Calculated properties

DFT-r2SCAN gives NiSn (space group P63/mmc) (on the lattice of IrSn) a calculated band-gap energy of 0.00 eV. PBEsol+SOC predicts that InAl2BP4 (space group R3m, No. 160) (remark: doubtful: the gap is so narrow that the bands may be crossed or inverted) has a calculated band-gap energy of 0.07 eV. SCAN0 gives InAl2N3 (space group P3m1, No. 156) a calculated band-gap energy of 3.23 eV. B3PW91 gives Ga6As5Sb (space group P-4m2) (on the lattice of Al6As5Sb) a calculated band-gap energy of 1.22 eV. DFT-HSE06 predicts that NiCu2Al (space group P4/mmm, No. 123) has a calculated band-gap energy of 0.00 eV. TASK predicts that Cu2CdSnSSe3 (space group Cm, No. 8) has a calculated band-gap energy of 0.41 eV. Experimentally, unstrained W0.5Mo0.5S2 (alloy, P63/mmc) has a band gap of 1.4 eV (photoluminescence at ambient conditions). r²SCAN+rVV10 predicts that ordered W0.5Mo0.5S2 (space group P-6m2, No. 187) (-2% uniaxial strain along [11-20]) has a calculated band-gap energy of 1.07 eV. PBE0+SOC gives MgHfO3 (space group C2/m, No. 12) a calculated band-gap energy of 5.37 eV. DFT-HSE06 predicts that YRh2B2 (space group Fddd) has a calculated band-gap energy of 0.00 eV. DFT-HSE06 gives PbCd3S4 (space group Cm, No. 8) (+3% biaxial strain in the (100) plane) a calculated band-gap energy of 1.63 eV. r²SCAN+rVV10 gives Ge2Bi2S2Te3 (space group R3m, No. 160) a calculated band-gap energy of 0.64 eV. Measurements on GeO2 (rutile, P42/mnm) find a band gap of 4.68 eV (10 K, optical absorption). HISS predicts that pyrite-type GeO2 has a calculated band-gap energy of 4.70 eV. r²SCAN+D3(BJ)-ATM predicts that LuNbO4 (space group C2/c, No. 15) (on the lattice of BiNbO4) has a calculated band-gap energy of 4.04 eV. DFT-PBEsol gives CdHg5Te6 (space group P3m1, No. 156) (+1.6% uniaxial strain along [0001]) a calculated band-gap energy of 0.00 eV. AK13 predicts that ordered In0.8Al0.2P0.2As0.8 (space group R3m, No. 160) (-3% uniaxial strain along [11-20]) has a calculated band-gap energy of 1.04 eV. DFT-r2SCAN gives GeHgSeTe (space group P-6m2) a calculated band-gap energy of 0.00 eV. DFT-HSE06 gives AlP2 (space group P6/mmm, No. 191) a calculated band-gap energy of 0.00 eV. WC predicts that VP (space group I4_1md, No. 109) has a calculated band-gap energy of 0.00 eV. DFT-HSE06 predicts that PbS2 (space group Pa-3, No. 205) has a calculated band-gap energy of 1.42 eV. LAK predicts that ordered CdS0.25Se0.5Te0.25 (space group I-42m, No. 121) has a calculated band-gap energy of 1.38 eV. DFT-HSE06 predicts that YZnGa3 (space group I4mm, No. 107) has a calculated band-gap energy of 0.00 eV. DFT-r2SCAN gives Ga2NAs (space group P3m1, No. 156) (-0.5% biaxial strain in the (0001) plane) a calculated band-gap energy of 0.00 eV. DFT (LDA) predicts that PtNiSi4 (space group R-3m, No. 166) has a calculated band-gap energy of 0.00 eV. evGW0@r²SCAN gives BeZnSi2Sb3P (space group P1) a calculated band-gap energy of 1.29 eV.